HfSnN2F2 (P-4m2) by TPSS -> V/N 11.9 A^3/atom
rhombohedral ordered Mg0.25Zn0.75S0.75Se0.25 (R3m), +1.5% uniaxial deformation along [1-100], cell otherwise fixed by PBE+D3(BJ) -> directional harmonic mean hole mass ⟨1/mh*⟩⁻¹ 0.394 m₀
rock salt HfB (Fm-3m) by DFT (r2SCAN) (remark: without LO-TO splitting) -> highest phonon wavenumber at q = 0 (without LO–TO splitting) 455 cm-1
Cd2SSe (I212121), +2% biaxial strain in the (001) plane, other dimensions held by DFT (PBEsol) -> average electron effective mass 0.07 m₀
tetragonal ordered Mg0.25Zn0.75O (P-4m2), uniaxially strained by +1.5% along [110] by DFT (PBEsol) -> strain energy 0.484 meV atom⁻¹, uniaxial stress (tension positive) 0.924 GPa
hexagonal silver yttrium oxide AgYO2 (P63/mmc), -1.5% biaxial strain in (11-20), no Poisson relaxation by DFT (PBE) -> theoretical direct band gap 3.102 eV
orthorhombic ordered GaP0.4As0.4Sb0.2 (Imm2), lattice parameters set to Al5P2As2Sb values by HSE06+D3(BJ) -> theoretical direct band gap 1.226 eV
hexagonal ordered Hf0.5Zr0.5N (P-6m2), +2.25% biaxial strain in (10-10), no Poisson relaxation by DFT (PBEsol) (remark: doubtful) -> mean Fermi speed 4.664 10⁵ m/s
monoclinic cobalt palladium silicide CoPdSi2 (P21), ε_biax = +2% in the (100) plane by DFT (PBE) -> DOS within ~0.2 eV of EF 0.430 states/eV per atom, strain energy 6.282 meV atom⁻¹, mean in-plane normal stress in the tension-positive convention 3.806 GPa
trigonal Nb4CN3 (P3m1), P3m1 configuration, 12% heteroatomic pairs by PET-OMat-S (machine-learned potential) -> total energy with respect to the P-6m2-ordered phase -26.41 meV atom⁻¹
orthorhombic ordered Ge0.5Sn0.5O2 (Cmmm) by DFT (PBEsol) -> theoretical band-gap energy 0.93 eV
tetragonal iron tantalum fluoride FeTaF6 (P42/mcm) by PBE+U -> V/N 12.7 A^3/atom
HfN (P63/mmc), +1.2% uniaxial strain along [0001] by revPBE -> DOS within ~0.2 eV of EF 0.282 states/eV per atom, strain energy 2.513 meV atom⁻¹, uniaxial stress (tension positive) 5.749 GPa
cubic potassium tin fluoride KSnF3 (Pm-3m) by DFT (PBEsol) (remark: doubtful) -> average electron effective mass 0.39 m₀
tetragonal tungsten oxide WO3 (P-421m), uniaxially strained by +1% along [110] by DFT (r2SCAN) -> min. optical phonon freq. at Γ (imag. as negative) -41.23 cm-1
Ta (Im-3m) by DFT (PBE) -> DOS within ~0.2 eV of EF 1.354 states/eV per atom, mean Fermi speed 5.861 10⁵ m/s, G_Hill 66.60 GPa, Hill Young's modulus EH 179.4 GPa, elastic stiffness coefficient c11 264.1 GPa, elastic stiffness coefficient c12 160.8 GPa; vs lab value: shear modulus = 69 GPa (annealed), Young's modulus = 189 GPa (bcc), C11 = 266 GPa (bcc, 298 K), C12 = 156 GPa (bcc)
orthorhombic Cr2V8O15F5 (Amm2) by PBE+U -> largest on-site spin moment 2.930 μB
trigonal lanthanum yttrium oxide LaYO3 (P3m1), at 2.5 GPa by DFT (PBE) -> theoretical band-gap energy 4.11 eV
2H delafossite GaCuO2, +3% biaxial strain in (0001), no Poisson relaxation by HSEsol -> theoretical band-gap energy 1.86 eV; vs lab value: unstrained GaCuO2 (phase not stated): optical gap = 3.6 eV (direct absorption edge, at F and L points)
monoclinic Ni3Pd3Sn2 intermetallic (Pm) by PET-OMat-S (machine-learned potential) -> compression modulus 154 GPa
triclinic InGaSiGeO7 (P1) by B3LYP -> theoretical direct band gap 4.617 eV
TlGaZr2O6 (Amm2) by DFT (PBEsol) -> V/N 14.3 A^3/atom
hexagonal TiGeC2 (P63mc), ε_biax = +0.8% in the (0001) plane by PET-OMat-S+D3(BJ) (machine-learned potential) -> min. optical phonon freq. at Γ (imag. as negative) 78.49 cm-1
Si5GeN8 (Pm), +0.75% uniaxial strain along [100] by DFT (PBEsol) -> lattice parameter a 7.736 Å, lattice parameter b 2.936 Å, lattice constant c 7.697 Å, mass density 3.568 g cm⁻³, ⟨dNN⟩ 1.743 Å, d_min(N–first shell) 1.720 Å
AgAuCuSn (P3m1) by DFT (r2SCAN) -> DOS within ~0.2 eV of EF 0.372 states/eV per atom, mean Fermi speed 9.474 10⁵ m/s
monoclinic GeSi2O6 (C2), uniaxially strained by +2.4% along [100] by DFT (PBEsol) -> longest O–X distance (X = first-shell neighbor) 1.745 Å, strain averaged over the two transverse directions -0.502 %
HfZrTi4N6 (C2), +2.25% shear strain between [001] and [010] by PET-OMat-S (machine-learned potential) -> strain energy 2.256 meV atom⁻¹, τ_shear 3.101 GPa
rutile-type RhO2 by DFT (PBE) -> DOS within ~0.2 eV of EF 0.604 states/eV per atom
orthorhombic Fe9PtSn2 intermetallic (Cmmm) by MACE-MPA-0 (machine-learned potential) (remark: without LO-TO splitting) -> highest phonon wavenumber at q = 0 (without LO–TO splitting) 225 cm-1
H2FeO2, 2D form, both in-plane lattice constants changed by -1% by DFT (PBEsol) -> min. optical phonon freq. at Γ (imag. as negative) 234.4 cm-1
monoclinic HfSiO4 (C2/m) by DFT (PBE) (remark: without LO-TO splitting) -> highest phonon wavenumber at q = 0 (without LO–TO splitting) 815 cm-1; vs lab value: HfSiO4 (I41/amd): highest zone-centre phonon = 1018 cm⁻¹ (Raman spectroscopy)
orthorhombic Sc2SiO5 (Cmc21) by MACE-MPA-0 (machine-learned potential) -> formation enthalpy -3.27 eV/atom